Computed values

[r²SCAN+rVV10] α-CaF₂(110)/tetragonal AlGaAs₂(100) [zincblende (110)]: work of separation per unit area = 1.21 J m-2, shortest film–substrate distance = 1.81 Å, interface dipole (ID) = -2.59 eV
[r2SCAN meta-GGA] zinc-blende GeSi in F-43m, (211) surface (remark: may be polar): surface energy = 1.40 J m-2
[r²SCAN+rVV10] anosovite-type Ta₃N₅(110)/HfO₂(010) (Pbca): work of separation per unit area = 2.00 J m-2, shortest film–substrate distance = 2.00 Å
[r2SCAN meta-GGA] V₆Ga₂N in I4/mmm: D_calc = 6.66 g/cm³, signed distance to the hull of all other phases (positive above) = 12 meV per atom, cohesive energy = 4.82 eV per atom, total density of states (TDOS) at E_F = 0.59 per eV per atom
[r²SCAN+rVV10] D03 Fe₃Si(100)/face-centered cubic Au(100), lattice match 2: work of separation per unit area = 4.08 J m-2, shortest film–substrate distance = 2.68 Å, work function difference (film minus the substrate) = -1.13 eV
[r²SCAN+rVV10] orthorhombic Cu₂SnTe₃(010)/monoclinic YTaO₄(010) (remark: this method failed a lab check: work of separation): work of separation per unit area = 0.213 J m-2
[r²SCAN+rVV10] tetragonal Nb₃Si₂(100)/wurtzite-stannite Cu₂CdSiSe₄(110) (remark: this method failed a lab check: work of separation): work of separation per unit area = 2.13 J m-2
[r²SCAN+rVV10 with HSE06 band edges] rhombohedral RbErS₂(0001) on a cubic InP(111)B substrate, lattice match 2 (remark: 4f levels left out): valence band offset of the film with respect to the substrate = -0.920 eV, conduction band offset of the film with respect to the substrate = 0.860 eV
[r²SCAN+rVV10] D0a Cu₃Al(001)/tetragonal Zn₃P₂(001) (remark: this method failed a lab check: work of separation): work of separation per unit area = 1.42 J m-2
[r2SCAN meta-GGA] spinel ZnGa₂O₄: rigidity modulus = 87 GPa, E = 228 GPa [lab value: Young's modulus 227 GPa (polycrystal)]
[r²SCAN+rVV10 with HSE06 band edges] cubic ZnSe(110) on a cubic AlP(110) substrate: valence band offset of the film with respect to the substrate = 0.0346 eV, conduction band offset of the film with respect to the substrate = 0.111 eV
[r²SCAN+rVV10] Cu3Au-type HfIr₃(111)/hexagonal Ru(0001): work of separation per unit area = 6.04 J m-2, shortest film–substrate distance = 2.63 Å, work function difference (film minus the substrate) = -0.141 eV
[r²SCAN+rVV10 with HSE06 band edges] cubic GaP(100) on a hexagonal Na₃Sb(101̄1) substrate, lattice match 3: valence band offset of the film with respect to the substrate = 0.148 eV, conduction band offset of the film with respect to the substrate = 1.47 eV
[r²SCAN+rVV10] CaIn₂P₂ in P6₃/mmc: D_calc = 4.49 g/cm³, signed distance to the hull of all other phases (positive above) = -68 meV per atom, cohesive energy = 3.69 eV per atom
[r²SCAN+rVV10 with HSE06 band edges] orthorhombic GeAsSe(001) on a trigonal Li₂ZrF₆(202̄1) substrate: valence band offset of the film with respect to the substrate = 5.75 eV, conduction band offset of the film with respect to the substrate = -0.957 eV
[r²SCAN+rVV10 with HSE06 band edges] orthorhombic FeSi₂(110) on a rhombohedral GeSb₂Te₄(0001) substrate: valence band offset of the film with respect to the substrate = -0.254 eV, conduction band offset of the film with respect to the substrate = 1.14 eV
[r²SCAN+rVV10 with HSE06 band edges] face-centered cubic Al(100)/sulvanite-type Cu₃VSe₄(100) stack (remark: this method failed a lab check: a barrier's change between two metals on one substrate): n-type Schottky barrier = 0.522 eV, p-type Schottky barrier = 1.18 eV
[r2SCAN meta-GGA] amorphous Y0.7P0.3O1.8 on 4H-SiC (remark: a learned potential made the glass): insulator density = 4.25 g/cm³, optical dielectric constant of the insulator = 3.17
[r²SCAN+rVV10] tetragonal MgF₂(100)/cubic ErNiSb(110): work of separation per unit area = 0.633 J m-2, shortest film–substrate distance = 2.34 Å, interface dipole (ID) = -0.222 eV
[r²SCAN+rVV10] orthorhombic NbB(001)/orthorhombic La₃TaO₇(001), lattice match 2 (remark: this method failed a lab check: work of separation): work of separation per unit area = 2.00 J m-2
[r²SCAN+rVV10 with HSE06 band edges] cubic RuAl(100)/hexagonal InN(112̄0) stack (remark: this method failed a lab check: a barrier's change between two metals on one substrate): n-type Schottky barrier = -0.885 eV, p-type Schottky barrier = 1.57 eV
[r²SCAN+rVV10] hexagonal Sm(0001)/hexagonal Ru(0001): work of separation per unit area = 3.92 J m-2, shortest film–substrate distance = 2.61 Å, work function difference (film minus the substrate) = -1.74 eV
[r²SCAN+rVV10] face-centered cubic Al(111)/tetragonal Ta₂Ni(110): work of separation per unit area = 5.09 J m-2, shortest film–substrate distance = 2.36 Å, work function difference (film minus the substrate) = -0.239 eV
[r²SCAN+rVV10 with HSE06 band edges] Mo(110) in contact with Ta₂O₅(100) (B-type pentoxide type): n-type Schottky barrier = 1.03 eV